Simulation summary

With r2SCAN meta-GGA, we obtain for a (211) slab of Li2Ti3Pd2CuIn3 (I-4m2) (remark: may be polar) a surface energy σ of 1.62 J/m^2.
With Boltzmann equation in PET-OMat, on a structure that the potential relaxed and DFT didn't, we obtain for Mg2MnF6 (P42/mnm) (temperature: 300) an average phonon linewidth as a percentage of frequency at room temperature from a BTE calculation with a machine learning potential (MLP) of 1.96 %, an off-diagonal fraction κ_OD/κ_L at room temperature (phonon Boltzmann transport, MLFF) of 9.31 %, a fraction of the scattering of heat-carrying phonons arising from four-phonon (4ph) processes at room temperature in a Boltzmann transport calculation with a machine learning interatomic potential (MLIP) of 8.9 % and a thermal-conductivity-weighted median phonon mean free path at room temperature from the BTE with a machine-learning interatomic potential of 13.8 nm.
Calculations on BaTlBi (F-43m) with r²SCAN+rVV10 yield a volumetric mass density of 7.27 g/cm^3, an energy relative to competing phases of 345 meV atom⁻¹ and an atomization energy per atom of 2.79 eV per atom.
With r2SCAN meta-GGA, we obtain for a (01-11) slab of Sr3Pd2Cu (P-3m1) (remark: perhaps lowered by a distortion) a surface energy σ of 0.57 J/m^2.
With r2SCAN meta-GGA, we obtain for Pr2MgNiO6 (P31c) an elastic shear modulus of 73 GPa and an elastic modulus of 177 GPa.
With Boltzmann equation in r²SCAN, we obtain for ZnGa2GeN4 (I-42m) (temperature: 300, grain: 20) an average lattice thermal conductivity at room temperature from the Boltzmann transport equation with r2SCAN of 88.60 W/m-K, a lowest principal lattice thermal conductivity at room temperature from the phonon Boltzmann equation with r2SCAN force constants of 86.93 W/m-K, a max-to-min anisotropy ratio of the phonon thermal conductivity at room temperature from r²SCAN BTE calculations of 1.06, a ⟨Γ/ω⟩ (phonon BTE, r2SCAN, 300 K) of 0.39 %, a ratio of coherence conductivity κ_c to total lattice thermal conductivity κ_L at room temperature (BTE with the r2SCAN functional) of 0.20 % and a r²SCAN κ_l,avg at room temperature and grain size d = 20 nm of 11.1 W/m-K.
Calculations on Pd6Ga2O9 (P2/m) with r2SCAN meta-GGA yield a volumetric mass density of 7.55 g/cm^3, an energy relative to competing phases of 41 meV atom⁻¹, an atomization energy per atom of 4.25 eV per atom and a total density of states (TDOS) at E_F of 0.14 per eV per atom.
Calculations on AuAlTe2 (I-42d) (temperature: 600, bands: hse06, carriers: holes, doping: 19) with AMSET without the carriers' screening of phonons (r²SCAN's bands fitted to HSE06's, with spin-orbit coupling) yield an AMSET-calculated hole mobility μ_h at 600 K of 41 cm²/(V s), an AMSET-calculated p-type mobility at 600 K along the axis with the second-highest mobility of 36 cm²/(V s), a Fröhlich scattering fraction for holes in the impurity-free crystal at 600 K of 96 %, a polar optical phonon scattering rate of holes in the pure crystal at 600 K of 87.1 per ps, a μ_h (p = 10¹⁹ cm⁻³, 600 K, AMSET) of 34 cm²/(V s) and an electrical conductivity σ computed with AMSET for 10¹⁹ cm⁻³ hole doping at 600 K of 54 S/cm.
With r²SCAN+rVV10, we obtain for In2VTe4 (P-3m1) (remark: the magnetic order is undecided) a magnetic moment per atom of 0.00 μB/atom.
Calculations on ZnGa2SnP4 (I-42m) with r²SCAN+rVV10 yield a κ_lat along the a axis at room temperature from the phonon Boltzmann equation in r2SCAN of 53.31 W/m-K, a κ_ph(300 K) parallel to b from the Peierls–Boltzmann equation at the r²SCAN level of 53.31 W/m-K, a lattice thermal conductivity along [001] at room temperature obtained by solving the BTE with r2SCAN force constants of 50.66 W/m-K, a Λ at κ_cum/κ_L = 0.5 (r2SCAN phonon BTE, 300 K) of 564.9 nm, an average lattice thermal conductivity κ_L at room temperature without isotope scattering (Boltzmann transport equation, r2SCAN) of 60.51 W/m-K and a four-phonon scattering fraction for heat-carrying modes at room temperature from the Boltzmann transport equation with r2SCAN of 14.7 %.
As measured, NbON (P21/c) has a volume of 10.65 Å³/atom (diffraction). Calculations on baddeleyite-type niobium oxynitride with r2SCAN meta-GGA yield a V/N of 10.7 A^3/atom.
Calculations on SnSi (F-43m) (carriers: holes) with PBEsol, with HSE06's band energies yield a hole mobility μ_h along the most favorable axis, calculated with full matrix elements of 1700 cm²/(V s), a hole weighted mobility μ_w (mobility × DOS mass^(3/2)) of 510 cm²/(V s), a momentum relaxation time τ_m for holes of 290 fs, a magnitude of the thermoelectric power α for hole doping of 10¹⁸ cm⁻³ within that model of 330 μV/K, an acoustic scattering fraction of the p-type resistivity ρ_ac/ρ (nearest 5%) of 50 % and a hole DOS effective mass from the HSE06 band structure of 0.45 m_0.